First-principles data

* ordered MgS₀.₂₅Se₀.₅Te₀.₂₅ (space group #156): PBEsol B_0 45 GPa
* cesium tin iodide Cs₂SnI₆ (space group #225): PET-OMat-S (machine-learned potential) B_0 6 GPa
* hexagonal CdH₂O₂: SevenNet-0+D3(BJ) (machine-learned potential) B_0 48 GPa; vs experiment: bulk modulus 37.6 GPa (powder, 300 K, X-ray diffraction in a diamond anvil cell)
* Ru (space group #225): optB86b-vdW B_0 328 GPa; vs experiment: Ru (hcp, P63/mmc): bulk modulus 320.8 GPa
* palladium platinum silicide PdPtSi (space group #189): PET-OMat-S (machine-learned potential) B_0 189 GPa
* ordered Ga₁.₅Al₀.₅NP (space group #156): PBEsol B_0 115 GPa
* rock salt AsGa: PBE B_0 69 GPa; vs experiment: AsGa (zincblende, F-43m): bulk modulus 74.8 GPa
* diamond-cubic Ge (space group Fd-3m), at 1.5 GPa: PBE+rVV10L B_0 69 GPa; vs experiment: Ge (diamond, Fd-3m) at ambient pressure: bulk modulus 75 GPa (300 K)
* B2 IrY (space group #221): PBEsol B_0 144 GPa
* IrCo₅ intermetallic (space group #38): SevenNet-l3i5 (machine-learned potential) B_0 197 GPa
* As₂Ca₄Se (space group #187): MACE-MPA-0 (machine-learned potential) B_0 36 GPa
* CsCl-type IRb (space group #221): PBE B_0 11 GPa; vs experiment: bulk modulus 13.7 GPa (extrapolated to zero pressure, where this structure is unstable, at 300 K, by x-ray diffraction under compression, on a polycrystal)
* Au₂Bi₃Ga₂Sb (space group #6): MACE-MPA-0 (machine-learned potential) B_0 36 GPa
* chalcopyrite MgN₂Si: r²SCAN B_0 188 GPa; vs experiment: MgN2Si (Pna21): bulk modulus 184 GPa (powder)
* β-tin Si (space group #141): GFN1-xTB (tight binding) B_0 120 GPa; vs experiment: Si (Fd-3m): bulk modulus 98.8 GPa (isothermal)
* ordered CaTe₀.₇₅Se₀.₂₅ (space group #221): PBEsol B_0 43 GPa